Simulation summary

## Mg3TeO6 [R-3]
r2SCANh results
calculated lowest direct bandgap: 5.30 eV
calculated band gap with SOC: 5.06 eV
theoretical density: 4.51 g/cm3
energy relative to competing phases: -50 meV atom⁻¹
experiment: density = 4.45 g/cm³ (single crystal, X-ray density, X-ray diffraction)

## gallium(III) selenide (Ga2Se3) [I41md, No. 109]
r2SCANh results
calculated lowest direct bandgap: 2.87 eV
calculated band gap with SOC: 2.78 eV
theoretical density: 4.46 g/cm3
energy relative to competing phases: 9 meV atom⁻¹
experiment: Ga2Se3 (α, sphalerite, F-43m): smallest direct gap = 2.1 eV; Ga2Se3 (β, Cc): band gap = 1.98 eV (300 K, electrical)

## ZnAlPS [R3m]
HSEsol results
calculated lowest direct bandgap: 3.01 eV
theoretical density: 3.27 g/cm3
energy relative to competing phases: -5 meV atom⁻¹

## InAsSe [Pbam, No. 55]
HSE06 results
calculated lowest direct bandgap: 1.38 eV

## Cd2SeS [P-4m2]
HSE06 results
calculated lowest direct bandgap: 1.71 eV
calculated band gap with SOC: 1.62 eV
theoretical density: 5.13 g/cm3
energy relative to competing phases: 8 meV atom⁻¹

## lanthanum zirconate (La2Zr2O7) [Fd-3m, No. 227]
HSE06 results
calculated lowest direct bandgap: 5.65 eV
calculated band gap with SOC: 5.62 eV
theoretical density: 6.06 g/cm3
energy relative to competing phases: -54 meV atom⁻¹
experiment: density = 6.07 g/cm³ (pyrochlore, single crystal, X-ray density, X-ray diffraction)

## Aurivillius-phase barium bismuth tantalate [I4/mmm, No. 139]
HSE06 results
calculated lowest direct bandgap: 3.97 eV
calculated band gap with SOC: 3.23 eV

## CaMg2Al2N4 [Cm, No. 8]
HSE06 results
calculated lowest direct bandgap: 3.52 eV
theoretical density: 3.08 g/cm3
energy relative to competing phases: 7 meV atom⁻¹

## AgCdGaTe3 [Cc]
HSE06 results
calculated lowest direct bandgap: 1.11 eV

## Ag2MgSiTeSe3 [Cm, No. 8]
HSE06 results
calculated lowest direct bandgap: 1.58 eV

## FeZrSbO6 [P312, No. 149]
HSE06 results
calculated lowest direct bandgap: 3.57 eV

## Sr3InRhO6 [R-3c, No. 167]
HSE06 results
calculated lowest direct bandgap: 3.49 eV

## Ca2(CN2)F2 [P-3m1, No. 164]
HSE06+D3 results
calculated lowest direct bandgap: 5.43 eV
theoretical density: 2.69 g/cm3
energy relative to competing phases: 12 meV atom⁻¹

## Sr2Hf3O8 [C2/m, No. 12]
PBE0 results
calculated lowest direct bandgap: 6.90 eV
calculated band gap with SOC: 6.70 eV
theoretical density: 7.05 g/cm3
energy relative to competing phases: 48 meV atom⁻¹

## tin monoxide (SnO) [Cmcm, No. 63]
HSE06 results
calculated lowest direct bandgap: 1.99 eV
experiment: SnO (P4/nmm): smallest direct gap = 2.27 eV

## RbTbTe2 [R-3m]
HSE06 results
remark: 4f levels left out
calculated lowest direct bandgap: 2.96 eV

## Ag3SbTe3 [R3c, No. 161]
HSE06 results
calculated lowest direct bandgap: 1.42 eV

## La2SeS2 [P-3m1]
HSE06 results
calculated lowest direct bandgap: 3.16 eV

## rock-salt lead sulfide
HSE06 results
calculated lowest direct bandgap: 0.87 eV
experiment: smallest direct gap = 0.41 eV (rocksalt, 300 K)

## barium nitridoborate (Ba3B2N4) [P212121, No. 19]
HSE06 results
calculated lowest direct bandgap: 3.77 eV
calculated band gap with SOC: 3.58 eV
theoretical density: 4.69 g/cm3
energy relative to competing phases: -122 meV atom⁻¹

## ZrCuSiAs-type LaZnAsO
HSE06 results
calculated lowest direct bandgap: 1.32 eV
experiment: band gap = 1.5 eV (tetragonal ZrCuSiAs-type, quoted from earlier work)

## DyTiSbO6 [P312, No. 149]
r2SCAN0 results
remark: 4f levels left out
calculated lowest direct bandgap: 6.07 eV
calculated band gap with SOC: 5.90 eV

## BaSrLaBiO6 [P-1, No. 2]
HSE06 results
calculated lowest direct bandgap: 3.87 eV

## RbAg2AsS4 [I222, No. 23]
HSE06 results
calculated lowest direct bandgap: 1.72 eV